{"compound": "AsPS3", "space_group": "Ima2", "method": "hybrid DFT (HSE06)", "calculated minimum vertical gap between the valence and conduction bands [eV]": 2.44, "calculated band gap with SOC [eV]": 2.40}
{"compound": "C28H24N2O2S", "space_group": "C2", "method": "hybrid DFT (HSE06)", "calculated minimum vertical gap between the valence and conduction bands [eV]": 4.60, "calculated band gap with SOC [eV]": 4.60}
{"compound": "C30H20Co2N6O8", "space_group": "P-1", "method": "hybrid DFT (HSE06)", "calculated minimum vertical gap between the valence and conduction bands [eV]": 3.24}
{"compound": "Ba2BiRuO6", "space_group": "Fm-3m", "method": "hybrid DFT (HSE06)", "calculated minimum vertical gap between the valence and conduction bands [eV]": 1.52}
{"compound": "K3Pm2BiSe6", "space_group": "C2/m", "method": "hybrid DFT (HSE06)", "remark": "4f levels left out", "calculated minimum vertical gap between the valence and conduction bands [eV]": 3.42}
{"compound": "Li3Ni2(CO3)4", "space_group": "P1", "method": "hybrid DFT (HSE06)", "calculated minimum vertical gap between the valence and conduction bands [eV]": 1.63}
{"compound": "Ba2AcUO6", "space_group": "P21/c", "method": "r2SCAN+U", "calculated minimum vertical gap between the valence and conduction bands [eV]": 2.66, "calculated band gap with SOC [eV]": 2.44}
{"compound": "Cu2HgSiSe2S2", "space_group": "C2", "method": "hybrid DFT (HSE06)", "calculated minimum vertical gap between the valence and conduction bands [eV]": 1.20, "calculated band gap with SOC [eV]": 1.19, "calculated spin-orbit-corrected direct band-gap energy [eV]": 1.19}
{"compound": "Ba2P2O7", "space_group": "Amm2", "method": "hybrid DFT (HSE06)", "calculated minimum vertical gap between the valence and conduction bands [eV]": 6.35, "calculated band gap with SOC [eV]": 6.35}
{"compound": "Ba2SrZn3F12", "space_group": "R-3m", "method": "DFT (r2SCAN)", "calculated minimum vertical gap between the valence and conduction bands [eV]": 5.31}
{"compound": "Ca2PbCuF8", "space_group": "P-1", "method": "DFT (r2SCAN)", "calculated minimum vertical gap between the valence and conduction bands [eV]": 1.99, "calculated band gap with SOC [eV]": 1.88}
{"compound": "MgCuP", "space_group": "F-43m", "method": "DFT (r2SCAN)", "calculated minimum vertical gap between the valence and conduction bands [eV]": 1.27}
{"compound": "Li4BeCl6", "space_group": "Cc", "method": "hybrid DFT (HSE06)", "calculated minimum vertical gap between the valence and conduction bands [eV]": 7.30, "calculated band gap with SOC [eV]": 7.29}
{"compound": "In3O3N", "space_group": "R-3m", "method": "hybrid DFT (HSE06)", "calculated minimum vertical gap between the valence and conduction bands [eV]": 1.34, "calculated band gap with SOC [eV]": 1.34}
{"compound": "LiYAuGa", "space_group": "F-43m", "method": "DFT (r2SCAN)", "calculated minimum vertical gap between the valence and conduction bands [eV]": 1.26, "calculated band gap with SOC [eV]": 0.39}
{"compound": "C28H20N6", "space_group": "P-1", "method": "hybrid DFT (HSE06)", "calculated minimum vertical gap between the valence and conduction bands [eV]": 2.64, "calculated band gap with SOC [eV]": 2.51}
{"compound": "LiAgPuS3", "space_group": "P21/m", "method": "hybrid DFT (HSE06)", "calculated minimum vertical gap between the valence and conduction bands [eV]": 1.25}
{"compound": "CuIrS2", "space_group": "P21/m", "method": "hybrid DFT (HSE06)", "calculated minimum vertical gap between the valence and conduction bands [eV]": 2.16, "calculated band gap with SOC [eV]": 1.95, "calculated spin-orbit-corrected direct band-gap energy [eV]": 2.16}
{"compound": "H2S", "space_group": "Pbcm", "method": "r2SCAN+rVV10", "calculated minimum vertical gap between the valence and conduction bands [eV]": 4.82}
{"compound": "Sr2CaNbO6", "space_group": "C2/m", "method": "hybrid DFT (HSE06)", "calculated minimum vertical gap between the valence and conduction bands [eV]": 0.11}
{"compound": "KYSiSe4", "space_group": "P21", "method": "hybrid DFT (HSE06)", "calculated minimum vertical gap between the valence and conduction bands [eV]": 3.19, "calculated band gap with SOC [eV]": 3.04}
{"compound": "In2SiF6", "space_group": "P-3m1", "method": "hybrid DFT (HSE06)", "calculated minimum vertical gap between the valence and conduction bands [eV]": 4.94, "calculated band gap with SOC [eV]": 4.79}
{"compound": "Li4V2F9", "space_group": "P-3c1", "method": "r2SCAN+U", "calculated minimum vertical gap between the valence and conduction bands [eV]": 1.16}
{"compound": "Nd2Mo2O7", "space_group": "I41/a", "method": "hybrid DFT (HSE06)", "remark": "4f levels left out", "calculated minimum vertical gap between the valence and conduction bands [eV]": 1.36}
{"compound": "Cs2Ag2GeS4", "space_group": "Fddd", "method": "r2SCAN+rVV10", "calculated minimum vertical gap between the valence and conduction bands [eV]": 2.37}
{"compound": "C34H32N2S2", "space_group": "P-1", "method": "r2SCAN+rVV10", "calculated minimum vertical gap between the valence and conduction bands [eV]": 1.93}
{"compound": "Y6CrSi2S14", "space_group": "P1", "method": "hybrid DFT (HSE06)", "calculated minimum vertical gap between the valence and conduction bands [eV]": 1.73}
{"compound": "ε-Ag2V4O11", "method": "hybrid DFT (HSE06)", "calculated minimum vertical gap between the valence and conduction bands [eV]": 2.11, "calculated band gap with SOC [eV]": 1.86, "observed": "Ag2V4O11 (C2/m): band gap = 2.1 eV (nanostructure, UV-vis absorption)"}
{"compound": "C12H12Cl3N2Sb", "space_group": "P-1", "method": "hybrid DFT (HSE06)", "calculated minimum vertical gap between the valence and conduction bands [eV]": 3.68, "calculated band gap with SOC [eV]": 3.66, "calculated spin-orbit-corrected direct band-gap energy [eV]": 3.66}
{"compound": "PbZr3O8", "space_group": "I-42m", "method": "GW (G0W0@r2SCAN)", "calculated minimum vertical gap between the valence and conduction bands [eV]": 3.83, "Z(VBM)": 0.75, "Z factor at the conduction band edge": 0.80, "calculated band gap with SOC [eV]": 3.76, "calculated spin-orbit-corrected direct band-gap energy [eV]": 3.86}
{"compound": "Na3TcO4", "space_group": "P2/c", "method": "hybrid DFT (HSE06)", "calculated minimum vertical gap between the valence and conduction bands [eV]": 1.56}
{"compound": "LaYBr6", "space_group": "C2/m", "method": "r2SCAN+rVV10", "calculated minimum vertical gap between the valence and conduction bands [eV]": 3.94}